Compound, Space group, Case, Theory, Calculated band gap [eV], observed
tetragonal AgInSe2, -, -, HSEsol, 0.8, "band gap = 1.2 eV (powder, optical band gap)"
InSSb3Se4Te, -, 2D sheet, hybrid DFT (HSE06), 0.9, -
(10-10)-oriented 4H-CSi surface, "P63mc, no. 186", 10.7 Å film with H-terminated surfaces, HSE06@PBE, 3.6, "bulk CSi (4H, P63mc): band gap = 3.26 eV (below 5 K)"
CuO2Sn, "P4mm, no. 99", "2D sheet, 3 ML", r2SCAN+SOC, 0.0, -
PtS3Se3Sn2, "Cm, no. 8", -, DFT (PBE), 0.9, -
Si11Sn, "C2, no. 5", -, HSE06@PBE, 1.0, -
Al, Fm-3m, "(111) surface, 14.0 Å film", DFT (PBE), 0.0, "bulk Al (Fm-3m): band gap = 0 eV (a metal, no gap)"
BiSbS3, -, sheet, hybrid DFT (HSE06), 1.3, -